DFT results

Crystal; Space group; Functional; Volume [Å³ per atom]; experiment
Ge2Si2TiW; F222; PBEsol; 14.3; -
Ti4CrMoN6; C2/m; MACE-MPA-0 (machine-learned potential); 9.4; -
Bi2InSbTe6; Cm; PET-OMAD-S+D3(BJ) (machine-learned potential); 30.3; -
fluorite-type PtSn2; Fm-3m; PET-OMAD-S (machine-learned potential); 22.4; volume 22.19 Å³/atom (diffraction)
ordered In0.5Ga0.5As0.5Sb0.5; P3m1; PBEsol; 28.5; -
ordered Hf0.25Zr0.75GeSi; C222; PBEsol; 16.8; -
rutile O2Ti; -; PBE; 10.7; volume 10.39 Å³/atom (diffraction)
AgCuNi4Sn2; P4/mmm; PBEsol; 13.5; -
zinc-blende AlAs; F-43m; PBE; 23.6; volume 22.67 Å³/atom (diffraction)
Nb2O8TaW; P-1; PET-OMAD-S (machine-learned potential); 11.5; -
W2MoSi6; C222; r2SCAN+D3(BJ); 13.1; -
γ-AlLiO2; -; PBE; 10.7; volume 10.52 Å³/atom (diffraction)
MnP-type TeZr; Pnma; PBE; 24.7; volume 24.20 Å³/atom (293 K, diffraction)
GaAlO3; R-3; SevenNet-l3i5 (machine-learned potential); 9.4; -
CsI9Rb2Sn3; P-3m1; PET-OMAD-S (machine-learned potential); 46.0; -
ordered Ta0.25Nb0.75; Fm-3m; PBE; 18.1; -